Computed values

r²SCAN predicts that ordered FeAl1.5Ga0.5 (C2) ((001)-plane biaxial strain: -0.5%) has a lowest optical phonon at the zone centre (negative if imaginary) of 116.9 cm⁻¹.
HSE predicts that Li3AsSe4 (P-43m) has a calculated band gap of 1.06 eV.
DFT-LDA gives RuCu3 (Pmmm) (in the unit cell of RuIr3) a density of states within about 0.2 eV of the Fermi level of 0.999 states/eV per atom and a mean Fermi velocity of 2.989 10⁵ m/s.
HSE predicts that Ba2LaSbO6 (Fm-3m) has a calculated smallest direct gap of 5.910 eV.
GGA-PBEsol predicts that Ca2LaSc (P4mm) (remark: without LO-TO splitting) has a top optical phonon of 187 cm-1.
rVV10 predicts that lanthanum monochloride (C2/m) has a calculated band gap of 0.00 eV.
TASK gives Ag3TiF7 (R3m) (+1% uniaxial deformation along [11-20]) a calculated smallest direct gap of 2.873 eV.
rVV10 gives Cu2In2SnSb (P-4m2) a volume of 23.4 Å³/atom.
GGA-PBEsol predicts that LuAuGe (P63mc) has a volume of 19.5 Å³/atom. When it is measured, the volume is 19.68 Å³/atom (diffraction).
MACE-MPA-0 (machine-learned potential) predicts that ordered Ga0.75Al0.25P0.5As0.5 (Cm) has a volume of 22.1 Å³/atom.
SG4 predicts that BaPtInSn2 (Imm2) ((001)-plane biaxial strain: -1.6%) has a density of states within about 0.2 eV of the Fermi level of 0.383 states/eV per atom, an energy relative to the unstrained cell of 4.150 meV/atom and a mean in-plane stress, positive in tension of -1.503 GPa.
PET-MAD-S 1.6 (machine-learned potential) predicts that VNbWC3 (I4mm) (+0.5% uniaxial deformation along [100]) (remark: without LO-TO splitting) has a top optical phonon of 721 cm-1.
SOGGA predicts that Cd2Hg4STe5 (P3m1) has a bulk modulus of 45 GPa.
DFT-LDA predicts that SnSb2S2Te2 (R3m) (ε = +2.4% along [1-100], all other strain components zero) has an energy relative to the unstrained cell of 4.305 meV/atom and a uniaxial stress, positive in tension of 2.152 GPa.
r2SCAN+SOC predicts that BiVO4 (C2) has a calculated band gap of 2.98 eV.
r²SCAN gives KTl2AlF6 (Fm-3m) a hole mass (harmonic mean over directions) of 1.180 m_e.